Calculated properties

PBEsol+D3 run on tetragonal BiOBr (space group P4/nmm), sheet, 2 layers finished: ionization energy = 7.00 eV; vs measured: BiOBr (P4/nmm): ionisation energy 5.94 eV (as-prepared powder, UPS)
PBE run on O4 Si1 W1 (space group Cmmm) (remark: doubtful) finished: density of states within about 0.4 eV of the Fermi level = 0.249 states/eV per atom
r2SCAN run on monoclinic hafnium(IV) oxide(010) surface (space group P21/c), t_film = 10.3 Å finished: ionization energy = 3.77 eV
r2SCAN run on Cu1 In1 S1 Te1 (space group R3m), Pt_Cu, substitution level 1/7 finished: lattice constant a = 4.201 Å, lattice constant c = 20.50 Å, mean distance from the doped site to its 4 nearest neighbours = 2.524 Å, change in volume per atom = 0.791 %
HSEsol run on Cd1 S4 Sc2 (space group I-4), Pb_Sc (site 2 of 2), substitution level 1/10 finished: theoretical widest gap near the Fermi level = 1.480 eV, theoretical gap between filled and empty levels = 0.761 eV, net spin moment of the cell = 1 μB, largest spin moment on one atom = 0.123 μB; vs measured: undoped Cd1 S4 Sc2 (spinel, Fd-3m): optical gap 2.3 eV (optical absorption)
rev-vdW-DF2 run on MoTaS2Se2 (space group P3m1), Sb substituting for S (next to 3 Ta), 1 in 8 finished: density of states within about 0.4 eV of the Fermi level = 0.365 states/eV per atom
HSE06@PBE run on zinc-blende GaN (space group F-43m), (110) surface, 6.4 Å film finished: theoretical smallest direct gap = 2.909 eV; vs measured: bulk GaN (zincblende, F-43m): band gap 3.3 eV (low temperature)
r2SCAN run on NaSbO2 (sodium metaantimonite) (space group C2/c), V_O^{0}, pure-element reservoirs, 32-atom supercell finished: formation energy = 3.97 eV
SCC-DFTB+LJ (tight binding) run on graphite (carbon) (space group P63/mmc), V_C^{0} (site 1 of 2), referenced to the elemental phases, 48 atoms per supercell, biaxial ε_∥ = +3% in (0001) (remark: doubtful: it includes the strain energy of another functional's geometry) finished: formation energy = 8.33 eV
r2SCAN+D4 run on ordered AlSe0.5S0.5 (space group R3m), 2D sheet, 1L finished: ionization energy = 6.31 eV
PBEsol run on Al1 In5 N6 (space group P3m1), V_In^{0} (site 2 of 5), 36-atom supercell finished: mean outward shift of the defect site's first shell of neighbours = 0.186 Å, largest shift of a host atom = 0.259 Å
PBE+SOC run on PbSn (space group Pmma), (100) surface, 11.8 Å film finished: density of states within about 0.2 eV of the Fermi level = 0.356 states/eV per atom
WC run on Heusler AuAgZn2 finished: theoretical band gap = 0.00 eV
PBE+D3(BJ) run on B1 C7 Cs1 (space group Amm2), O_i^{0}, pure-element reservoirs, 36-atom supercell (remark: doubtful: it includes the strain energy of another functional's geometry) finished: formation energy = 0.31 eV
rev-vdW-DF2 run on alpha-GeSe (space group Pnma), sheet, 3 layers (remark: doubtful) finished: cleavage energy = 0.46 J/m²
LDA run on zinc-blende AlAs (space group F-43m), (110) surface, 6.1 Å film finished: electron affinity = 5.25 eV; vs measured: AlAs (F-43m): electron affinity 3.5 eV (300 K)
PBEsol run on Al1 Ga1 N3 Sc1 (space group I4mm) finished: volume = 9.8 Å³ per atom
PBEsol run on Al2 Ga1 In1 O6 (space group R3), V_Al^{0} (site 2 of 2), 40-atom supercell finished: mean outward shift of the defect site's first shell of neighbours = 0.241 Å, largest shift of a host atom = 0.384 Å
PBE+D3(BJ) run on BiInSb2Te6 (space group Cm) finished: mean spacing of the layers = 9.919 Å
r2SCAN run on Mo1 Nb1 S3 Se1, Cl_S (site 1 of 3) in a sheet, Cl doping level: 16.7% (remark: doubtful: the average over energy may be far from the value at the Fermi level itself, and can even change the other way) finished: density of states within about 0.4 eV of the Fermi level = 0.287 states/eV per atom
LDA run on ordered Sn0.25Si0.25Ge0.5 (space group P3m1) finished: volume = 23.7 Å³ per atom
rev-vdW-DF2 run on Nb1 Si6 Ta2 (space group C222) finished: density of states within about 0.2 eV of the Fermi level = 0.365 states/eV per atom
PBE run on Cd1 S1 Se1 Zn1(11-20) surface (space group P3m1), t_film = 4.1 Å finished: surface energy = 0.23 J/m²
PBE run on C1 Ge1 Si2 (space group P3m1) finished: volume = 15.5 Å³ per atom
PBE+D3(BJ) run on As1 Sb1 Se2 Te1 (space group R3m) finished: formation energy = -0.12 eV per atom
r2SCAN+D3(BJ) run on VMoO5 (vanadyl molybdate) (space group P4/n), 2D sheet, 1L finished: ionization energy = 6.29 eV
r2SCAN run on wurtzite GaSb (space group P63mc) finished: theoretical widest gap near the Fermi level = 0.458 eV, theoretical gap between filled and empty levels = 0.458 eV; vs measured: GaSb (P63mc): band gap 0.84 eV (nanostructure, monochromated valence EELS onset)
PBE+D3(BJ) run on TaSn2Se6 (space group P-3m1), Sb substituting for Sn, 1 in 8 finished: lattice constant a = 3.710 Å, lattice constant c = 18.24 Å, mean distance from the doped site to its 6 nearest neighbours = 2.739 Å, change in volume per atom = 0.237 %
MACE-MPA-0 (machine-learned potential) run on Al3 Ga4 In1 O12 (space group R3) finished: volume = 9.9 Å³ per atom
PBEsol run on Ge2 O8 Si1 Sn1 (space group Pm) finished: density = 5.983 g/cm³, mean distance to the nearest neighbour = 1.870 Å, lattice constant a = 4.447 Å, lattice constant b = 2.925 Å, lattice constant c = 8.963 Å, β of the conventional cell = 90.62 °
HSE06 run on ZnTe (zinc telluride), (110) slab, t_film = 8.5 Å finished: ionization energy = 5.62 eV; vs measured: ionisation energy 5.76 eV ((110) face)
LDA run on B2 Nb3 (space group P4/mbm) finished: density of states within about 0.4 eV of the Fermi level = 0.316 states/eV per atom